DFT results

KRuO3 (space group P21/m)
functional: HSE
magnetic moment per atom: 0.20 μ_B/atom

MnZn$_2$CoSe$_4$ (space group #111), uniaxial [001] strain of +1.5%, laterally clamped
functional: TM
magnetic moment per atom: 1.00 μ_B/atom

GdLuCo$_2$Si$_2$ (space group #74)
functional: HSE
magnetic moment per atom: 1.26 μ_B/atom

Co$_2$CuAl (space group #139)
functional: HISS
remark: doubtful: the cell isn't fully relaxed
magnetic moment per atom: 0.97 μ_B/atom

CoCuAl$_2$ (space group #225), at the lattice parameters of IrCuAl$_2$
functional: PBEsol+SOC
remark: doubtful
magnetic moment per atom: 0.00 μ_B/atom

Mg3Mn2HgS6 (space group P3m1)
functional: r2SCAN+rVV10
remark: not the ground state
magnetic moment per atom: 0.83 μ_B/atom

tetragonal Fe2B (space group I4/mcm)
functional: WC
magnetic moment per atom: 1.21 μ_B/atom
expt.: saturation moment per atom 1.27 μB (extrapolated to 0 K)

La2FeAlO6 (space group I4/m)
functional: r2SCAN+rVV10
remark: not the ground state
magnetic moment per atom: 0.50 μ_B/atom

Co2Pt3Cu (space group P4/mmm)
functional: r2SCAN+rVV10
magnetic moment per atom: 0.85 μ_B/atom

AlTiO3 (space group #148), +0.5% (0001) biaxial strain
functional: r²SCAN
magnetic moment per atom: 0.20 μ_B/atom

Fe8Co2AlSn (space group I4/mmm)
functional: HSEsol
magnetic moment per atom: 2.19 μ_B/atom

Co$_3$Ge$_2$ (space group #166)
functional: GGA-PBEsol
magnetic moment per atom: 0.18 μ_B/atom

Ba$_2$IrNiO$_6$ (space group #225), +3% (001) biaxial strain, out-of-plane dimension fixed
functional: GGA-PBEsol
remark: doubtful: two programs disagree under PBEsol
magnetic moment per atom: 0.48 μ_B/atom

MnF$_3$ (manganese(III) fluoride) (space group #221)
functional: LDA
magnetic moment per atom: 1.00 μ_B/atom

Zr$_2$MnZn$_3$ (space group #166)
functional: r²SCAN
magnetic moment per atom: 0.00 μ_B/atom

PtMn (space group P4/mmm), -0.8% uniaxial strain along [001]
functional: HSE
magnetic moment per atom: 0.00 μ_B/atom

NaCoF$_6$ (space group #148)
functional: GGA-PBEsol
magnetic moment per atom: 0.25 μ_B/atom

MnFe$_2$ZnN (space group #123), +2% isotropic strain within the (110) plane
functional: r2SCAN+rVV10
magnetic moment per atom: 1.64 μ_B/atom

ZrVS$_3$Se (space group #156)
functional: rVV10
magnetic moment per atom: 0.17 μ_B/atom

Ni$_7$Zn (space group #225)
functional: r²SCAN
magnetic moment per atom: 0.54 μ_B/atom

GdTaO4 (space group P2/c), +2% biaxial strain in the (001) plane, other dimensions held
functional: TASK
magnetic moment per atom: 1.17 μ_B/atom
expt.: unstrained GdTaO4 (C2/c): saturation moment per atom 1.147 μB (powder, saturating magnetisation at 2 K and 9 T)

CrMn$_2$Ga (space group #225)
functional: r²SCAN
remark: doubtful: the run may have ended in a false, metastable or unconverged electronic or spin state
magnetic moment per atom: 2.87 μ_B/atom

CoAgGaSe$_2$S (space group #1)
functional: r²SCAN
remark: not the ground state
magnetic moment per atom: 0.50 μ_B/atom

GdScO$_3$ (gadolinium scandate) (space group #62), uniaxially strained by +3% along [100]
functional: PBEsol+SOC
magnetic moment per atom: 1.39 μ_B/atom

TiCu$_2$Ni$_2$ (space group #139), at the lattice parameters of TiCu$_2$Al$_2$
functional: r²SCAN
magnetic moment per atom: 0.46 μ_B/atom

LaMn$_2$AlGaB (space group #99)
functional: LDA
magnetic moment per atom: 0.31 μ_B/atom

NiGaO3 (space group P63/mmc)
functional: r2SCAN+SOC
magnetic moment per atom: 0.20 μ_B/atom

CuRh$_2$Zn (space group #119)
functional: LDA
magnetic moment per atom: 0.00 μ_B/atom

KMoCl6 (space group R-3)
functional: v2-sregTM
magnetic moment per atom: 0.12 μ_B/atom

NbVCl$_6$ (space group #139)
functional: GGA-PBEsol
remark: not the ground state
magnetic moment per atom: 0.00 μ_B/atom

CoGa$_2$Se$_4$ (space group #121), +1.5% (001) biaxial strain, out-of-plane dimension fixed
functional: r²SCAN
magnetic moment per atom: 0.00 μ_B/atom

PtNO$_2$F$_6$ (space group #65), at 1.5 GPa
functional: GGA-PBEsol
magnetic moment per atom: 0.10 μ_B/atom